DFT results

PBE gives trirutile Cr₂TeO₆ (remark: not the ground state) a maximum spin magnetic moment on a single atom of 2.761 μ_B. In the lab, Cr2TeO6 (P42/mnm) shows an ordered moment of 2.45 μB (for Cr, 4.2 K). r²SCAN predicts that gaspéite (NiCO₃) (+1% biaxial strain in the (0001) plane, other dimensions held) has a maximum spin magnetic moment on a single atom of 1.688 μ_B, an elastic strain energy of 1.967 meV/atom and a mean biaxial stress (tension positive) of 4.018 GPa. When NiCO3 (R-3c) is measured, the ordered moment is 1.9 μB (for Ni, at 4.5 K, by neutron diffraction, on a powder). HSE06 predicts that cubic SrVO3 (space group Pm-3m) (spins alternating (111) planes) (remark: doubtful) has a maximum spin magnetic moment on a single atom of 0.538 μ_B. PBE gives orthorhombic Fe₄YSi₂ (space group Pmn2₁) a maximum spin magnetic moment on a single atom of 1.780 μ_B. PBEsol gives cubic Mn₂CaBaO₆ (space group Fm3̄m) (remark: not the ground state) a maximum spin magnetic moment on a single atom of 2.664 μ_B. PBE predicts that rhombohedral NdNaS₂ (space group R3̄m) (-1% biaxial strain in the (0001) plane) has a maximum spin magnetic moment on a single atom of 3.013 μ_B, an elastic strain energy of 1.526 meV/atom and a mean biaxial stress (tension positive) of -1.009 GPa. PBE predicts that YNiSi (space group Pnma) has a maximum spin magnetic moment on a single atom of 0.000 μ_B. TASK gives spinel ZnCr2S4 (space group Fd-3m) (spins alternating (001) planes) a maximum spin magnetic moment on a single atom of 2.959 μ_B.